Simulation summary

[BEEF-vdW] MnTe2 (space group P-3m1): elastic stiffness constant C12 = 17.26 GPa, elastic stiffness constant C13 = 19.05 GPa, elastic stiffness constant C33 = 28.51 GPa, elastic stiffness constant C44 = 8.34 GPa, maximum site-projected spin moment = 3.391 μ_B, Poisson's ratio (Voigt–Reuss–Hill average) = 0.312 [observed: MnTe2 (cubic, Pa-3): ordered moment 5 μB (for Mn, 4.2 K)]
[DFT-LDA] GeSb4Se7 (space group #164): ΔHf = -0.26 eV per atom
[HSE06 hybrid DFT] MgScPtAg (space group F-43m): computed band gap Eg = 0.00 eV
[GGA-PBEsol] Ba3Lu2O7 (space group #139), +2% biaxial strain in the (110) plane: lowest ω_opt(Γ) (< 0 if imaginary) = 28.80 cm^-1
[HSE06 hybrid DFT] IrPt5Ni3 (space group #157): volume per atom = 14.1 Å^3/atom
[r2SCAN meta-GGA] ordered MgTe0.75Se0.25 (space group #215): Voigt–Reuss–Hill shear modulus = 14.71 GPa, Young's modulus (Voigt–Reuss–Hill average) = 39.37 GPa, highest Γ-point phonon frequency of the simulation cell = 293.5 cm^-1, formation energy referenced to the F-43m phases of MgTe and MgSe = 14.54 meV atom⁻¹, Poisson's ratio (Voigt–Reuss–Hill average) = 0.338, polycrystalline longitudinal elastic wave velocity vl = 4.054 km/s
[PET-OMat-S+D3(BJ) (machine-learned potential)] 1T-HfSe2 (space group P-3m1), -0.5% uniaxial strain along [0001]: volume per atom = 24.2 Å^3/atom
[SG4] PbN3Cl (space group #11), +0.8% uniaxial strain along [001]: average high-frequency dielectric constant = 5.274, static refractive index n(0) averaged over directions = 2.297
[GGA-PBEsol] Sn3PbS8 (space group #148): θD from the mean sound velocity = 122.3 K
[HSE06 hybrid DFT] SrPbAlNbO6 (space group #216): computed band gap Eg = 4.30 eV
[r2SCAN+D3(BJ)] GeZr2O6 (space group #8): computed band gap Eg = 3.24 eV
[HSE06 hybrid DFT] Ga5P2As2Sb (space group R3m), +0.5% biaxial strain in the (10-10) plane: computed Eg (direct) = 0.419 eV, E(ε) − E(0) = 0.566 meV atom⁻¹, average in-plane normal stress (+ tensile, − compressive) = 0.795 GPa
[r2SCAN meta-GGA] Ti3AlC2N2 (space group #156): computed band gap Eg = 0.00 eV
[HSE06 hybrid DFT] Ni3Sb (space group #194): volume per atom = 12.5 Å^3/atom [observed: Ni3Sb (Pmmn): volume 13.02 Å³/atom (diffraction)]
[vdW-DF3-opt2] CsBaHgSb (space group #216): lowest ω_opt(Γ) (< 0 if imaginary) = 42.32 cm^-1
[PET-OMat-S (machine-learned potential)] NbMo2In9 (space group Fmmm): isotropic aggregate VS = 1.986 km/s, θD from the mean sound velocity = 240.3 K
[r2SCAN+D3(BJ)] Sr2As2O2Te2Se (space group #12) (remark: doubtful): average high-frequency dielectric constant = 13.92, static refractive index n(0) averaged over directions = 3.731
[RS-DDH] MgSc2GeN4 (space group I-42m): computed band gap Eg = 4.17 eV
[PET-OMAD-S (machine-learned potential)] BaSrAsBr (space group R3m): volume per atom = 34.9 Å^3/atom
[HSE06 hybrid DFT] MoP2 (space group #12), at 6 GPa: lowest ω_opt(Γ) (< 0 if imaginary) = 197.2 cm^-1
[SevenNet-l3i5 (machine-learned potential)] NiVP2 (space group #194): ΔHf = -0.58 eV per atom
[DFT-LDA] Hf3Cu (space group #123), on the lattice of Hf3Pd: DOS within ~0.2 eV of EF = 0.962 states/eV per atom, average Fermi velocity = 3.118 10⁵ m/s
[Stillinger-Weber (force field)] ordered ZnSe0.6Te0.4 (space group #160): bulk modulus B0 = 78 GPa
[GGA-PBEsol] Ba2Se3 (space group I41md) (remark: without LO-TO splitting): highest-frequency Γ mode without LO–TO splitting = 251 cm^-1